Relaxed structures from a DFT study of interstitial Ar in PbS (Fm-3m)

They can include metastable forms and reference structures, such as a clean host or a free molecule. Learned potentials proposed many of the starting structures, and made any amorphous part.

A periodic cell (ArPb27S27), relaxed in r2SCAN+rVV10:
55
Lattice="8.9129 0 -8.9129 0 8.9129 -8.9129 8.9129 8.9129 0" pbc="T T T"
Pb 11.856 11.85 -17.817
Pb 14.881 14.881 -17.821
S 11.666 11.657 -15.078
S 15.071 15.085 -15.074
S 8.92 8.913 -14.856
Pb 11.861 8.922 -14.881
Pb 8.926 11.853 -14.882
Pb 17.816 14.884 -14.885
Ar 13.365 13.353 -13.37
S 8.91 5.966 -11.855
S 5.962 8.876 -11.865
Pb 8.913 8.915 -11.889
S 11.857 8.952 -11.855
S 8.914 11.851 -11.857
Pb 6.156 6.098 -11.675
Pb 11.658 11.721 -11.664
S 15.074 11.653 -11.671
S 11.662 15.087 -11.667
S 8.912 2.963 -8.91
Pb 8.915 5.936 -8.908
S 5.97 5.968 -8.919
S 11.856 5.967 -8.907
S 2.97 8.911 -8.91
Pb 5.938 8.916 -8.915
S 8.912 8.909 -8.913
Pb 11.887 8.909 -8.913
S 14.856 8.911 -8.918
Pb 14.884 11.849 -8.921
S 5.966 11.853 -8.912
Pb 8.908 11.879 -8.916
S 11.857 11.852 -8.912
S 8.912 14.854 -8.912
Pb 11.854 14.883 -8.921
Pb 11.67 6.099 -6.16
Pb 6.157 11.721 -6.165
S 8.923 5.966 -5.97
S 11.865 8.874 -5.963
Pb 14.875 8.91 -5.967
S 5.973 8.952 -5.972
S 8.912 11.851 -5.967
Pb 3.016 2.994 -5.897
S 5.888 3.042 -5.885
S 3.03 5.879 -5.884
Pb 5.898 5.918 -5.889
Pb 8.915 8.906 -5.939
S 3.033 3.042 -3.028
Pb 5.902 3 -3.011
Pb 3.025 5.917 -3.018
S 5.88 5.876 -3.031
S 8.91 8.91 -2.971
Pb 11.861 8.912 -2.952
Pb 8.915 5.967 -2.946
Pb 5.965 8.913 -2.949
Pb 8.909 11.85 -2.94
Pb 8.912 8.912 -0.001

A periodic cell (ArPb27S27), relaxed in r2SCAN+rVV10:
55
Lattice="8.9129 0 -8.9129 0 8.9129 -8.9129 8.9129 8.9129 0" pbc="T T T"
Ar 15.135 17.402 -15.217
S 9.218 8.93 -14.873
Pb 8.982 11.835 -14.918
S 14.862 14.412 -14.851
Pb 11.945 14.802 -14.902
Pb 17.752 14.919 -14.895
S 11.993 11.793 -14.841
Pb 8.933 8.868 -11.961
Pb 11.961 11.807 -11.964
S 14.83 11.761 -12.024
Pb 14.887 14.772 -11.982
S 8.957 5.9 -11.928
S 11.907 8.88 -11.898
S 8.942 11.881 -11.915
S 11.888 14.797 -11.887
S 6.079 8.645 -11.843
Pb 11.654 17.596 -11.686
Pb 6.225 12.117 -11.605
S 14.878 8.96 -9.301
S 8.971 2.988 -8.974
Pb 5.983 8.856 -8.951
S 8.976 8.911 -8.971
Pb 14.914 11.842 -9.011
Pb 8.964 11.855 -8.955
S 6.007 11.987 -8.961
Pb 3.007 5.942 -8.943
S 5.988 5.946 -8.948
S 11.936 5.913 -8.946
Pb 8.924 5.956 -8.938
Pb 14.882 6.023 -8.863
S 2.953 8.871 -8.943
Pb 11.954 8.87 -8.926
Pb 17.767 8.905 -8.871
S 11.909 11.89 -8.942
S 8.952 14.851 -8.947
S 6.213 3 -6.247
Pb 11.61 12.097 -6.205
S 6.02 8.694 -6.119
S 2.941 5.875 -5.987
Pb 5.983 5.888 -6.02
S 8.947 5.926 -5.984
S 11.745 8.7 -6.05
Pb 8.897 8.856 -6.012
Pb 5.942 11.718 -5.959
S 8.952 11.947 -6.014
Pb 3.05 8.897 -5.946
Pb 4.676 1.405 -4.652
Pb 5.923 8.891 -3.108
Pb 0.041 2.963 -2.984
Pb 2.967 5.905 -2.984
Pb 8.947 5.932 -3.028
S 8.94 8.854 -2.964
S 2.87 3.007 -2.885
S 5.994 5.864 -2.931
Pb 2.985 2.965 -0.041

A periodic cell (ArPb27S27), relaxed in r2SCAN+rVV10 with forces of up to 0.12 eV/Å left:
55
Lattice="8.9129 0 -8.9129 0 8.9129 -8.9129 8.9129 8.9129 0" pbc="T T T"
Pb 11.926 11.928 -17.784
Pb 14.818 14.835 -17.724
Pb 8.939 11.9 -14.854
Pb 14.809 11.997 -14.892
Pb 11.975 14.83 -14.89
Pb 8.902 5.981 -14.827
Pb 5.961 8.913 -14.828
S 8.932 8.91 -14.835
Pb 11.913 8.949 -14.842
S 11.969 11.938 -14.849
S 15.005 15.007 -14.684
Pb 5.967 5.981 -11.885
S 8.933 5.986 -11.871
Pb 11.902 5.969 -11.861
S 5.966 8.91 -11.867
Pb 8.885 8.907 -11.909
S 14.902 11.78 -11.851
Pb 5.945 11.903 -11.856
S 8.945 11.926 -11.854
Pb 11.858 11.886 -11.865
Pb 17.815 11.892 -11.899
S 11.911 8.961 -11.843
S 11.821 14.902 -11.842
Pb 15.06 11.64 -9.18
Pb 11.622 15.054 -9.178
S 6.158 6.152 -8.992
S 14.91 8.957 -8.956
S 11.843 11.796 -8.953
S 8.963 14.9 -8.976
S 8.943 2.965 -8.914
Pb 8.941 5.965 -8.895
S 2.982 8.924 -8.908
Pb 11.874 8.933 -8.924
Pb 5.959 8.96 -8.877
S 8.962 8.959 -8.886
Pb 8.933 11.883 -8.94
S 11.973 5.919 -8.828
S 5.95 11.951 -8.825
Pb 4.668 4.672 -7.221
S 9.27 5.884 -5.971
Pb 8.82 8.831 -5.96
S 5.925 9.306 -5.964
S 11.845 8.952 -5.889
S 8.944 11.79 -5.901
S 6.144 2.855 -5.74
S 2.875 6.14 -5.732
Pb 11.618 11.642 -5.742
Ar 6.294 6.347 -5.593
Pb 8.8 5.941 -3.078
Pb 5.924 8.83 -3.059
Pb 11.877 8.917 -2.976
S 8.933 8.962 -2.952
S 2.975 2.966 -2.943
S 5.918 5.881 -2.607
Pb 8.912 8.919 -0.008

A periodic cell (ArPb64S64), relaxed in r2SCAN+rVV10:
129
Lattice="-11.8838 0 11.8838 0 11.8838 11.8838 -11.8838 11.8838 0" pbc="T T T"
Pb -0.004 0.004 0.003
Pb -2.966 2.966 0.004
Pb -5.907 5.909 0.002
Pb -8.947 8.946 0.003
Pb -2.966 0.004 2.966
Pb -5.937 2.987 2.989
S -2.969 2.968 2.969
Pb -0.004 2.966 2.966
Pb -2.988 5.937 2.988
Pb -8.903 5.953 3.005
Pb -11.866 8.917 2.988
Pb -5.951 8.902 3.004
S -11.885 11.885 2.968
Pb -8.917 11.868 2.989
S -5.942 5.943 3.054
S -8.912 8.912 3.055
Pb -5.905 0.002 5.906
Pb -8.904 3.002 5.95
Pb -2.989 2.987 5.937
S -5.939 3.05 5.939
S -8.958 5.898 5.896
Pb -5.942 5.943 5.941
S -3.054 5.943 5.941
Pb -0.002 5.909 5.906
Pb -14.851 8.946 5.907
S -11.799 8.912 5.941
Pb -8.912 8.912 5.941
S -5.895 8.957 5.895
S -8.913 11.804 5.94
S -14.834 11.906 5.94
Pb -11.865 11.867 5.936
Pb -5.95 11.853 5.95
S -11.902 14.832 5.94
Pb -8.947 14.853 5.907
Pb -11.849 5.953 5.951
Pb -3.005 8.902 5.951
Pb -8.948 0.002 8.948
Pb -11.864 2.987 8.917
Pb -5.95 3.002 8.903
S -8.915 3.051 8.915
Pb -14.851 5.909 8.947
S -11.8 5.942 8.912
Pb -8.912 5.943 8.912
Pb -3.005 5.953 8.903
S -14.847 8.942 8.942
Pb -11.849 8.902 8.902
Pb -5.942 8.912 8.912
S -3.055 8.912 8.913
Pb -0.003 8.946 8.947
S -5.94 11.804 8.914
S -17.793 11.893 8.944
Pb -14.817 11.922 8.912
S -11.871 11.874 8.912
Pb -8.904 11.853 8.904
Pb -2.989 11.867 8.917
Pb -11.921 14.816 8.912
S -8.946 14.847 8.946
S -14.867 14.864 8.913
Pb -5.907 14.853 8.947
S -11.892 17.797 8.942
S -5.895 5.899 8.958
S -8.958 8.957 8.958
Pb -17.609 9.126 9.127
Pb -9.13 17.614 9.13
S -8.912 5.942 11.799
Pb -5.951 5.953 11.849
Pb -8.902 8.902 11.849
S -5.941 8.912 11.799
S -11.884 2.968 11.884
Pb -8.916 2.987 11.864
S -14.832 5.941 11.905
Pb -11.866 5.938 11.865
S -17.796 8.942 11.89
Pb -14.816 8.911 11.921
S -11.873 8.912 11.873
Pb -2.988 8.916 11.866
S -20.797 11.906 11.903
Pb -17.825 11.922 11.92
S -14.848 11.889 11.889
Pb -11.884 11.884 11.884
S -8.912 11.874 11.871
Pb -5.937 11.868 11.864
S -2.968 11.885 11.885
S -11.889 14.848 11.889
Pb -8.912 14.816 11.921
S -5.94 14.832 11.901
S -17.825 14.863 11.87
Pb -14.853 14.853 11.884
S -14.865 17.825 11.873
Pb -11.923 17.826 11.922
S -8.942 17.797 11.892
S -11.905 20.797 11.905
S -11.905 5.941 14.833
Pb -11.922 8.912 14.816
S -8.942 8.942 14.847
S -11.889 11.889 14.848
Pb -8.912 11.922 14.816
S -5.941 11.906 14.835
S -20.797 14.832 14.836
Pb -17.826 14.816 14.817
S -14.848 14.848 14.849
S -17.795 17.797 14.846
Pb -14.816 17.826 14.815
S -14.832 20.797 14.833
Pb -8.947 5.909 14.851
S -14.865 8.912 14.865
Pb -5.907 8.946 14.851
S -17.825 11.874 14.866
Pb -14.853 11.884 14.853
Pb -11.884 14.853 14.853
S -8.912 14.864 14.868
S -11.873 17.825 14.865
Pb -9.127 9.126 17.61
S -21.019 17.607 17.602
Pb -17.608 17.614 17.608
S -17.603 21.014 17.603
S -11.89 8.942 17.796
S -14.866 11.874 17.825
Pb -11.921 11.922 17.825
S -8.943 11.893 17.794
S -17.791 14.846 17.792
Pb -14.817 14.816 17.826
S -11.87 14.864 17.825
S -14.846 17.796 17.795
Ar -19.311 19.311 19.311
S -11.903 11.906 20.797
S -14.836 14.832 20.797
S -17.602 17.607 21.019
S -21.019 21.014 21.019

A periodic cell (ArPb64S64), relaxed in r2SCAN+rVV10:
129
Lattice="-11.8838 0 11.8838 0 11.8838 11.8838 -11.8838 11.8838 0" pbc="T T T"
S -5.755 6.102 2.829
S -2.958 2.936 2.943
S -8.956 8.929 2.931
Pb -5.94 8.935 2.995
S -11.859 11.896 2.97
Pb -7.281 4.634 4.605
Pb -2.954 3.002 5.949
S -2.635 5.889 5.89
S -11.91 8.916 5.934
Pb -8.893 8.933 5.947
Pb -3.021 8.877 5.915
S -5.991 9.239 5.895
S -14.844 11.854 5.937
Pb -11.888 11.88 5.949
S -11.809 14.837 5.947
Pb -11.904 5.953 5.96
Pb -17.813 11.869 5.959
S -8.931 11.957 5.96
S -5.786 2.827 6.103
S -9.06 6.1 6.13
Ar -5.609 6.267 6.281
S -8.944 2.936 8.93
Pb -5.938 3.003 8.935
S -11.914 5.934 8.928
Pb -8.89 5.943 8.948
Pb -3.019 5.918 8.87
S -14.858 8.911 8.913
Pb -11.895 8.898 8.894
S -8.917 8.918 8.913
Pb -5.973 8.878 8.868
S -2.988 8.898 8.9
Pb -0.038 8.895 8.889
S -17.833 11.853 8.926
Pb -14.875 11.878 8.896
S -11.892 11.876 8.916
Pb -8.925 11.883 8.896
S -5.953 11.852 8.92
Pb -2.993 11.856 8.894
Pb -11.885 14.847 8.893
S -14.842 14.853 8.928
S -8.909 14.853 8.889
S -11.918 17.813 8.916
S -5.996 5.888 9.254
Pb -2.997 8.895 11.85
Pb -5.949 11.797 11.801
Pb -11.976 17.823 11.794
S -11.869 2.967 11.901
S -14.842 5.934 11.856
Pb -11.893 5.948 11.878
Pb -17.81 5.953 11.868
S -17.836 8.915 11.86
Pb -14.876 8.898 11.876
S -11.893 8.911 11.878
Pb -8.924 8.895 11.885
S -5.955 8.909 11.855
S -20.799 11.896 11.91
Pb -17.821 11.88 11.884
S -14.854 11.876 11.879
Pb -11.904 11.871 11.867
S -8.919 11.882 11.899
S -2.967 11.87 11.874
Pb -0.025 11.867 11.862
Pb -14.878 14.847 11.886
S -11.881 14.849 11.889
Pb -8.941 14.829 11.891
S -5.908 14.819 11.869
Pb -20.797 14.86 11.923
S -14.854 17.813 11.852
S -8.939 17.854 11.871
S -11.899 20.798 11.871
S -8.928 5.943 11.984
S -17.824 14.836 11.963
Pb -17.859 17.807 11.956
Pb -5.719 14.561 14.579
Pb -9.209 18.063 14.563
S -11.786 5.943 14.842
Pb -11.886 8.896 14.847
S -8.922 8.884 14.849
Pb -14.874 11.883 14.846
Pb -8.938 11.885 14.832
S -5.898 11.855 14.827
S -17.809 11.959 14.839
S -20.816 14.834 14.838
Pb -11.88 14.83 14.829
S -8.99 14.775 14.782
S -11.9 17.855 14.83
S -14.873 20.787 14.842
Pb -14.822 5.943 14.882
S -14.857 8.919 14.854
Pb -20.792 11.921 14.862
S -11.87 11.882 14.851
Pb -23.732 14.86 14.857
Pb -17.816 14.868 14.865
S -14.883 14.853 14.863
Pb -20.782 17.835 14.873
Pb -14.912 17.817 14.859
Pb -17.834 20.734 14.862
Pb -11.943 20.843 14.852
Pb -14.809 23.713 14.854
S -17.765 17.862 14.988
S -11.915 8.909 17.815
Pb -11.97 11.798 17.822
S -14.85 11.853 17.818
Pb -17.851 11.952 17.804
Pb -20.791 14.867 17.839
Pb -14.916 14.871 17.816
Pb -23.701 17.807 17.795
S -14.828 17.809 17.809
Pb -20.794 20.734 17.82
S -17.837 20.814 17.817
Pb -14.865 20.787 17.825
S -8.943 11.854 17.871
S -11.903 14.82 17.863
S -17.787 14.98 17.869
S -20.668 17.861 17.889
Pb -17.793 17.864 17.863
Pb -9.192 14.561 18.051
Pb -17.839 14.872 20.74
Pb -20.796 17.817 20.743
S -11.896 11.87 20.803
S -14.862 14.84 20.792
Pb -11.942 14.853 20.838
S -17.846 17.808 20.829
Pb -14.875 17.826 20.78
S -20.813 20.787 20.782
Pb -17.83 20.787 20.791
Pb -20.801 23.714 20.845
Pb -14.817 14.854 23.713
Pb -20.802 20.843 23.712

A periodic cell (ArPb27S27), relaxed in r2SCAN+rVV10:
55
Lattice="8.9129 0 -8.9129 0 8.9129 -8.9129 8.9129 8.9129 0" pbc="T T T"
S 9.003 8.763 -14.915
S 11.855 11.93 -14.875
Pb 11.906 8.918 -14.765
Pb 9.019 11.874 -14.813
Pb 6.269 9.183 -14.569
Ar 15.417 14.14 -14.327
S 14.806 11.803 -11.976
S 8.896 5.907 -11.912
S 8.879 11.851 -11.93
S 11.876 14.804 -11.855
Pb 11.907 5.918 -11.806
S 5.894 8.793 -11.839
Pb 2.986 8.923 -11.798
S 11.867 8.863 -11.838
Pb 11.956 11.811 -11.773
Pb 5.997 11.881 -11.799
Pb 8.986 14.819 -11.825
Pb 9.068 8.876 -11.746
Pb 5.933 5.963 -11.504
S 15.012 9.029 -9.24
S 8.906 2.943 -8.954
S 11.786 5.826 -9.028
Pb 6.008 2.935 -8.926
Pb 3.03 5.917 -8.875
Pb 9.007 5.913 -8.909
S 5.929 5.957 -8.858
Pb 0.11 8.916 -8.917
S 2.996 8.876 -8.9
Pb 6.05 8.912 -8.922
S 8.969 8.86 -8.942
Pb 9.04 11.804 -8.856
S 11.901 11.849 -8.911
Pb 3.026 11.854 -8.876
S 5.937 11.912 -8.94
S 8.954 14.801 -8.928
Pb 12.205 8.717 -8.608
S 13.929 7.198 -6.874
S 5.813 8.726 -6.105
S 5.828 3.058 -6.041
S 8.834 5.809 -5.975
Pb 0.416 5.959 -5.967
S 3.061 5.974 -5.972
Pb 5.9 11.365 -6.005
S 8.808 11.771 -6.002
Pb 2.97 2.938 -5.889
Pb 6.04 5.844 -5.864
Pb 8.901 8.91 -5.883
Pb 11.739 5.987 -5.81
S 11.58 9.043 -5.796
S 5.919 5.832 -3.063
S 2.939 2.947 -2.984
Pb 6.014 8.922 -3.003
S 8.902 8.861 -2.994
Pb 0.037 2.962 -2.948
Pb 6.083 5.987 -0.151

A periodic cell (ArPb27S27), relaxed in HSE06:
55
Lattice="8.9129 0 -8.9129 0 8.9129 -8.9129 8.9129 8.9129 0" pbc="T T T"
Pb 11.851 11.849 -17.809
Pb 14.886 14.887 -17.813
S 11.661 11.653 -15.081
S 15.079 15.09 -15.081
S 8.918 8.913 -14.863
Pb 11.857 8.928 -14.884
Pb 8.931 11.85 -14.888
Pb 17.811 14.888 -14.889
Pb 14.878 17.818 -14.881
Ar 13.367 13.355 -13.369
S 8.905 5.967 -11.854
S 5.963 8.867 -11.864
Pb 8.914 8.912 -11.885
Pb 14.882 8.923 -11.858
S 11.855 8.955 -11.854
S 8.914 11.849 -11.857
Pb 8.925 14.887 -11.853
Pb 11.859 17.818 -11.861
Pb 17.812 11.847 -11.85
Pb 6.165 6.111 -11.664
Pb 11.649 11.708 -11.652
S 15.081 11.651 -11.662
S 11.656 15.09 -11.659
S 8.912 2.955 -8.912
Pb 8.915 5.942 -8.91
S 5.971 5.968 -8.922
S 11.855 5.968 -8.906
S 2.964 8.913 -8.91
Pb 5.942 8.912 -8.913
S 8.913 8.913 -8.913
Pb 11.883 8.907 -8.914
S 14.861 8.913 -8.917
S 5.968 11.85 -8.913
S 11.857 11.85 -8.912
Pb 14.889 11.847 -8.929
Pb 8.91 11.877 -8.914
S 8.913 14.858 -8.912
Pb 11.85 14.889 -8.929
Pb 8.911 17.82 -8.915
Pb 11.66 6.112 -6.169
Pb 6.17 11.707 -6.175
S 8.924 5.967 -5.971
S 11.866 8.869 -5.963
S 5.973 8.955 -5.973
S 8.913 11.85 -5.968
Pb 3.027 3.003 -5.887
S 5.883 3.046 -5.884
S 3.033 5.871 -5.883
Pb 5.887 5.907 -5.882
Pb 8.913 8.907 -5.943
S 3.034 3.047 -3.032
Pb 5.889 3.006 -3.025
Pb 3.032 5.907 -3.028
S 5.879 5.87 -3.033
S 8.91 8.912 -2.964

A periodic cell (ArPb27S27), relaxed in DD-RSH-CAM:
55
Lattice="8.9129 0 -8.9129 0 8.9129 -8.9129 8.9129 8.9129 0" pbc="T T T"
Pb 11.85 11.85 -17.811
Pb 14.886 14.887 -17.813
S 11.666 11.657 -15.076
S 15.076 15.088 -15.077
S 8.918 8.913 -14.864
Pb 11.858 8.924 -14.883
Pb 8.929 11.85 -14.889
Pb 17.812 14.887 -14.889
Ar 13.368 13.355 -13.369
S 8.906 5.965 -11.857
S 5.962 8.867 -11.865
Pb 8.913 8.909 -11.884
Pb 14.881 8.922 -11.859
S 11.857 8.954 -11.856
S 8.91 11.85 -11.858
Pb 17.813 11.849 -11.85
Pb 8.926 14.887 -11.852
Pb 11.86 17.821 -11.862
Pb 6.166 6.108 -11.662
Pb 11.651 11.71 -11.652
S 15.078 11.655 -11.665
S 11.66 15.088 -11.663
S 8.912 2.953 -8.912
Pb 8.914 5.944 -8.911
S 5.97 5.967 -8.921
S 11.857 5.967 -8.908
S 2.963 8.914 -8.909
Pb 5.942 8.91 -8.914
S 8.913 8.915 -8.913
Pb 11.882 8.907 -8.914
S 14.862 8.914 -8.917
S 11.859 11.85 -8.908
Pb 14.889 11.849 -8.928
S 5.966 11.85 -8.917
Pb 8.912 11.877 -8.912
S 8.913 14.859 -8.912
Pb 11.851 14.888 -8.928
Pb 8.911 17.818 -8.915
Pb 11.661 6.11 -6.169
Pb 6.171 11.71 -6.173
S 8.92 5.966 -5.968
S 11.867 8.87 -5.961
Pb 14.878 8.909 -5.967
S 5.971 8.954 -5.971
S 8.917 11.851 -5.966
Pb 3.025 3 -5.888
S 5.884 3.045 -5.886
S 3.03 5.873 -5.886
Pb 5.888 5.91 -5.886
Pb 8.913 8.908 -5.944
S 3.031 3.045 -3.03
Pb 5.89 3.001 -3.025
Pb 3.028 5.911 -3.027
S 5.882 5.872 -3.03
S 8.91 8.914 -2.964
